Computed values

ilmenite-type LiNbO3 (space group R-3), +0.75% uniaxial strain along [1-100] / G0W0+BSE / binding energy E_bind of the lowest momentum-direct exciton: 0.992 eV / optical gap (lowest bright exciton): 5.409 eV / refractive index n at 589 nm with electron-hole interaction: 2.104; vs experiment: unstrained LiNbO3 (R3c): refractive index 2.2 (at 1060 nm, 298 K)
T′-La2CuO4 (space group I4/mmm) / DFT-LDA / average volume per atom: 14 Å^3/atom; vs experiment: La2CuO4 (Cmce): volume 13.63 Å³/atom (diffraction)
CuNbO3 (space group P21/c) / GGA-PBEsol / lowest optical phonon frequency at Γ (imaginary shown as negative): 69.51 1/cm / photon energy at which the absorption coefficient reaches 10 μm⁻¹: 1.532 eV / reflectance (589 nm): 36.31 % / refractive index at 589 nm: 3.275 / extinction coefficient at 589 nm: 1.515 / refractive index at 193 nm: 1.910
TiNiSi4 (space group F222) / r2SCAN+rVV10 / E_form: -0.1 eV/atom
C12H12Cl4AgN2 (space group #2) / r2SCAN+D3(BJ) (remark: doubtful: a missing or small moment may come from starting with too little spin, or none) / E_form: -0.2 eV/atom
CsBrF2 (space group #166) / GGA-PBEsol / CBM effective mass: 1.17 m_e
Mg5Se4Te (space group #87) / DFT-LDA / E_form: -1.2 eV/atom
NpO2F2 (space group #166), +3% strain applied along the [11-20] axis / MACE-MPA-0+D3(BJ) (machine-learned potential) / E(ε) − E(0): 2.984 meV/atom / uniaxial tensile stress (negative in compression): 2.396 GPa
Cr5Mo4Fe (space group P4/mmm) / SevenNet-l3i5 (machine-learned potential) / average volume per atom: 13 Å^3/atom
MnCu3Te4 (space group P-43m) / HSE (remark: doubtful: it includes the strain energy of another functional's geometry) / E_form: -0.2 eV/atom
V3Co (space group Pm-3n), +1% uniaxial strain along [110] / r²SCAN (remark: doubtful: the average over energy may be far from the value at the Fermi level itself, and can even change the other way) / N(E) within ~0.2 eV of E_F: 0.649 states/eV per atom
MgBeSi2As4 (space group #82), -2% isotropic strain within the (001) plane / DFT-LDA / directionally averaged hole effective mass (harmonic mean): 0.242 m_e / E(ε) − E(0): 5.942 meV/atom / mean biaxial stress (tension positive): -2.327 GPa
La2AgPtGa4Al8 (space group I4/mmm) / PET-OMat-S (machine-learned potential) / E_form: -0.5 eV/atom
C3H5NSe2 (space group #2) / rVV10 / E_form: 0.0 eV/atom
CaSnCl4 (space group #12), ε_biax = +3.6% in the (100) plane, all other strains zero / rev-vdW-DF2 / E(ε) − E(0): 11.19 meV/atom / mean biaxial stress (tension positive): 1.873 GPa
Co2PtNi9 (space group #123) / LDA (VWN) / N(E) within ~0.4 eV of E_F: 1.432 states/eV per atom / spin polarization near E_F: -59.68 % / highest spin moment of any atom: 1.738 Bohr magnetons
PuIr2Si2 (space group #129) / optB86b-vdW (remark: not the ground state) / net spin moment: 1.0 μB per atom
Ca5Au4Al (space group #123) / r²SCAN / N(E) within ~0.2 eV of E_F: 0.641 states/eV per atom
CuCr4AlSe8 (space group F-43m), +1% uniaxial strain along [110] / DFT-LDA / calculated band gap E_g: 0.0 eV
Nb2WCo4Ag (space group #47) / PET-OMat-S (machine-learned potential) / lowest optical phonon frequency at Γ (imaginary shown as negative): 96.61 1/cm
Pb3ZnSe3Te (space group #6) / evGW@r2SCAN / calculated E_g^dir: 1.907 eV
TiRhCoZn (space group #216) / HSE / Poisson's ratio (Voigt–Reuss–Hill average): 0.271 / speed of sound (longitudinal, polycrystalline): 6.311 km/s / speed of sound (shear waves, polycrystal): 3.536 km/s / Debye temperature from elastic constants: 499.7 K
VTi3S4Te4 (space group P3m1) / GGA-PBEsol / net spin moment: 0.1 μB per atom
CaCu4In (space group #216), +1% isotropic strain within the (110) plane / GGA-PBEsol / N(E) within ~0.2 eV of E_F: 0.458 states/eV per atom / E(ε) − E(0): 1.470 meV/atom / mean biaxial stress (tension positive): 1.712 GPa
Ta2Nb2VN5 (space group #187), -1.5% isotropic strain within the (0001) plane / GGA-PBEsol / average volume per atom: 10 Å^3/atom
K3MnCl5 (space group I4/mcm), no spin / r²SCAN / average volume per atom: 27 Å^3/atom
MoAlO2 (space group #166), under an applied pressure of 8 GPa / r²SCAN / unit cell dimension a: 2.749 Å / lattice parameter c: 19.47 Å / D_calc: 6.057 g/cc / average nearest-neighbor distance ⟨d_NN⟩: 1.926 Å / minimum first-shell distance around Al: 1.867 Å / longest Al bond length in the first coordination shell: 1.867 Å
Cr4Mo3 (space group #12) / PET-OMat-S (machine-learned potential) (remark: without LO-TO splitting) / highest Γ-point phonon frequency: 288 1/cm
BaFe2Si (space group #194) / HISS (remark: doubtful: the cell isn't fully relaxed) / N(E) within ~0.2 eV of E_F: 0.534 states/eV per atom / spin polarization near E_F: -67.20 % / highest spin moment of any atom: 2.945 Bohr magnetons
KTaO3 (space group Pm-3m), started as Pm-3m / SevenNet-0+D3(BJ) (machine-learned potential) / speed of sound (longitudinal, polycrystalline): 7.075 km/s / speed of sound (shear waves, polycrystal): 4.102 km/s / Debye temperature from elastic constants: 578.1 K; vs experiment: Debye temperature 594 K (cubic perovskite, from elastic constants, low-temperature limit)
LiTlO (space group #59) / vdW-DF-C09 (remark: doubtful) / directionally averaged hole effective mass (harmonic mean): 0.553 m_e
In5Ga2PSb6 (space group #160), -2% isotropic strain within the (0001) plane / GGA-PBEsol / E(ε) − E(0): 8.027 meV/atom / mean biaxial stress (tension positive): -2.068 GPa